| formula | symmetry | system | theory | remark | result | lab value |
|---|---|---|---|---|---|---|
| Ni₅Sn | R32, #155 | spin-polarized, FM | r²SCAN | - | density of states within about 0.4 eV of the Fermi energy 1.139 states/eV per atom; spin polarization near the Fermi level -46.75 %; maximum site-projected spin moment 0.478 μ_B | - |
| Hf | R-3m, #166 | - | r²SCAN | - | density of states within about 0.2 eV of the Fermi energy 0.916 states/eV per atom; Fermi-surface average of vF 3.976 10⁵ m/s | - |
| Mg₃Cd₃SSe₅ | P3m1, #156 | - | r²SCAN | - | D_calc 4.303 g/cm^3; average distance from each atom to its closest neighbor 2.573 angstrom; a-axis lattice constant 4.248 angstrom; c 20.67 angstrom; mean distance between the magnesium site and the 4 closest atoms 2.555 angstrom | - |
| Ca₂MgO₃ | P-3m1, #164 | - | PBEsol+D3(BJ) | without LO-TO splitting | highest Γ-point phonon frequency 576 1/cm | - |
| Pt₃Co₇ | Amm2, #38 | - | EAM (force field) | - | average volume per atom 12 Å^3/atom | - |
| Sn₃Se₂Te | P2/m, #10 | - | WC | - | calculated electronic band gap 0.0 eV | - |
| Ba₂Cu₂Cd₂Te₅ | P1, #1 | pressure: 1.5 GPa | HSE06 | - | calculated lowest direct bandgap 1.815 eV; harmonic mean of the directional hole effective masses 0.369 mₑ | - |
| PtNi₄ | I4/m, #87 | - | WC | - | density of states within about 0.2 eV of the Fermi energy 1.478 states/eV per atom; spin polarization near the Fermi level -72.46 %; maximum site-projected spin moment 0.662 μ_B | - |
| Sr₃V₂O₈ | R-3m, #166 | - | HSE06 | - | calculated lowest direct bandgap 5.555 eV | band gap 3.75 eV (powder, UV-vis diffuse reflectance) |
| Cd₄Te₃Se | P-43m, #215 | ε_biax = +1.6% in the (001) plane, all other strains zero | r²SCAN | - | average distance from each atom to its closest neighbor 2.776 angstrom; min. Se–1NN distance 2.726 angstrom; maximum first-shell Se–neighbour separation r_max 2.726 angstrom | - |
| MgPb2SnTe3S | Pm | - | mTASK | - | calculated electronic band gap 1.3 eV | - |
| Ta₃B₂ | P4/mbm, #127 | uniaxial [100] strain of +1% | MACE-MPA-0 (machine-learned potential) | - | E_strain 1.761 meV atom⁻¹; uniaxial stress (tension positive) 4.420 GPa | - |
| Hf₂Si₅C₇ | R3m, #160 | - | PET-OMat-S (machine-learned potential) | - | shear modulus (VRH average) 68.53 GPa; polycrystalline Young's modulus (Hill) 182.0 GPa; single-crystal elastic constant C11 347.0 GPa; single-crystal elastic constant C12 90.99 GPa; single-crystal elastic constant C13 74.85 GPa; single-crystal elastic constant C33 410.7 GPa | - |
| CsCl-type NpAs | Pm-3m | - | rVV10 | - | Hill-averaged Poisson ratio 0.424; longitudinal sound velocity vl (polycrystalline) 3.005 km s⁻¹; speed of sound (shear waves, polycrystal) 1.093 km s⁻¹; elastic-constant Debye temperature TD 131.2 K | - |
| Mn3Co2PtNi2 | Fmm2 | -2.4% biaxial strain in the (001) plane | HSEsol | doubtful: the run may have ended in a false, metastable or unconverged electronic or spin state | density of states within about 0.4 eV of the Fermi energy 0.309 states/eV per atom; maximum site-projected spin moment 3.929 μ_B | - |
| C₁₈H₁₀I₂N₂ | P2₁/c, #14 | - | HISS | - | average electron effective mass 2.76 mₑ | - |